Calculated properties

formula & symmetry & system & functional & remark & cell volume per atom [Å3/atom] & lab value \\
\hline
grattarolaite (Fe3PO7) & R3m & -2.25% biaxial strain in the (0001) plane & PBEsol & not the ground state & 11 & unstrained Fe3PO7 (R3m): volume 11.54 Å³/atom (diffraction) \\
WVN2 & P63/mmc & +2.4% uniaxial strain along [11-20] & MACE-MPA-0 (machine-learned potential) & - & 9 & - \\
SnSiO$_{4}$ & Cmmm, No. 65 & -1.6% axial strain in the [100] direction & r2SCAN & - & 10 & - \\
rock-salt NbC & Fm$\bar{3}$m, No. 225 & pressurized to 10 GPa & PBEsol & - & 11 & NbC (Fm-3m) at ambient pressure: volume 11.16 Å³/atom (diffraction) \\
FeB-type MnB & Pnma & spins ferromagnetic & PBE & - & 8 & MnB (Pnma): volume 8.59 Å³/atom (300 K, diffraction) \\
FePdCo2 & I4/mmm & -2.4% biaxial strain in the (001) plane & r2SCAN & - & 12 & - \\
HgSO$_{4}$ & F$\bar{4}$3m, No. 216 & - & MACE-MPA-0 (machine-learned potential) & - & 26 & HgSO4 (Pmn21): volume 12.65 Å³/atom (diffraction) \\
Cu$_{2}$InGaO$_{4}$ & P$\bar{3}$m1, No. 164 & - & PBEsol+U & - & 13 & - \\
Sc2AlGaN4 & P-1 & P-1 order with 60% unlike pairs & AM05 & - & 10 & - \\
HfZr$_{3}$O$_{8}$ & C2/m, No. 12 & - & r2SCAN & - & 11 & - \\
SnSSe & P2$_{1}$/m, No. 11 & - & MACE-MPA-0+D3(BJ) (machine-learned potential) & - & 24 & - \\
GaBNP & P$\bar{6}$m2, No. 187 & - & LDA & - & 16 & - \\
MgZnAsCl & P3m1, No. 156 & pressurized to 4.5 GPa & PET-MAD-S 1.6 (machine-learned potential) & - & 22 & - \\
Zn3HgS2Se2 & Cm & - & r2SCAN & - & 23 & - \\
MgTiCo₆C₂ & P4/mmm, no. 123 & - & MACE-MPA-0 (machine-learned potential) & - & 11 & - \\
ZrSiC$_{2}$ & P3m1, No. 156 & - & SCAN & - & 13 & - \\
MgAgC$_{2}$ & P$\bar{6}$m2, No. 187 & pressurized to 6 GPa & PBE & - & 14 & - \\
VNiCu & Imm2, No. 44 & - & PET-OMat-S (machine-learned potential) & - & 12 & - \\
WMoN2 & P3m1 & - & PET-OMAD-S (machine-learned potential) & - & 10 & - \\
Ga4PAs2Sb & Amm2 & - & PBEsol+D3(BJ) & - & 23 & - \\
chromite (FeCr$_{2}$O$_{4}$) & - & - & MACE-MPA-0 (machine-learned potential) & - & 11 & volume 10.50 Å³/atom (diffraction) \\
Ga$_{4}$Te$_{3}$S & P3m1, No. 156 & (0001) in-plane biaxial strain of -1% & PBE+D3 & - & 28 & - \\
HfWO5 & Pmn21 & -1% uniaxial strain along [100] & SevenNet-0+D3(BJ) (machine-learned potential) & - & 14 & - \\
BaCaSn$_{2}$O$_{6}$ & P4/mmm, No. 123 & - & rigid-ion Morse (force field) & - & 13 & - \\
VPtSi & F-43m & - & PBEsol & - & 16 & - \\
Sr$_{2}$GaPN$_{4}$ & P4mm, No. 99 & - & PET-OMat-S (machine-learned potential) & - & 14 & - \\
SrPbZr$_{2}$O$_{6}$ & I$\bar{4}$2m, No. 121 & - & MACE-MPA-0 (machine-learned potential) & - & 15 & - \\
Na$_{2}$VNO$_{6}$ & R32, No. 155 & - & PET-OMat-S+D3(BJ) (machine-learned potential) & - & 14 & - \\
Ba$_{2}$HgZnO$_{4}$ & P2, No. 3 & - & PBE & - & 19 & - \\
PbHgSSe & P4/mmm & - & r2SCAN & - & 25 & - \\
rock-salt CsF & Fm$\bar{3}$m, No. 225 & - & PBE & - & 29 & volume 27.11 Å³/atom (diffraction) \\
NiAs-type CrSb & P6$_{3}$/mmc, No. 194 & pressurized to 15 GPa & MACE-MPA-0 (machine-learned potential) & - & 18 & CrSb (P63/mmc) at ambient pressure: volume 19.88 Å³/atom (diffraction) \\